{"compound": "cubic Fe4MgMnO8", "space_group": "F-43m", "method": "r2SCAN", "max. atomic spin moment m_s [μB]": 4.270}
{"compound": "trigonal Te8W5", "space_group": "P-3m1", "method": "LAK", "N(E) within ~0.4 eV of E_F [states/eV per atom]": 0.642}
{"compound": "trigonal HfN6Nb2Ti3", "space_group": "P3m1", "system": "at 6 GPa", "method": "r2SCAN", "N(E) within ~0.4 eV of E_F [states/eV per atom]": 0.406}
{"compound": "tetragonal HgPb2SeTe2", "space_group": "I4mm", "method": "LDA", "N(E) within ~0.2 eV of E_F [states/eV per atom]": 0.461}
{"compound": "wurtzite gallium antimonide", "space_group": "P6_3mc", "method": "PBE", "remark": "without LO-TO splitting", "highest optical phonon frequency at Γ [1/cm]": 213, "experiment": "GaSb (F-43m): highest zone-centre phonon 226 cm⁻¹ (by Raman scattering, on a bulk sample)"}
{"compound": "rhombohedral Hg2SeTe", "space_group": "R-3m", "system": "at 1.5 GPa", "method": "PBE", "relative volume change [%]": -2.694}
{"compound": "trigonal SiSn3", "space_group": "P3m1", "system": "(0001) plane strained biaxially by -3%", "method": "PBE+D3", "volume [Å^3/atom]": 31}
{"compound": "TaW6", "space_group": "C2/m", "system": "-1.2% biaxial strain in the (001) plane", "method": "AM05", "remark": "doubtful: the k-mesh, or the interpolation on it, may be too coarse", "N(E) within ~0.2 eV of E_F [states/eV per atom]": 0.397}
{"compound": "cubic barium titanate", "system": "uniaxial [110] strain of +1%", "method": "PBEsol", "volume [Å^3/atom]": 13, "experiment": "unstrained BaTiO3 (Pm-3m): volume 12.87 Å³/atom (diffraction)"}
{"compound": "gallium arsenide (GaAs)", "method": "HSE06", "computed band gap [eV]": 1.0, "experiment": "band gap 1.43 eV (sphalerite, at Γ)"}
{"compound": "cubic NiW6Zn", "space_group": "Pm-3", "method": "PBEsol", "formation energy from the elements [eV per atom]": 0.2}
{"compound": "monoclinic AlBGa2N4", "space_group": "Cm", "system": "at 6 GPa", "method": "rVV10", "volume [Å^3/atom]": 11}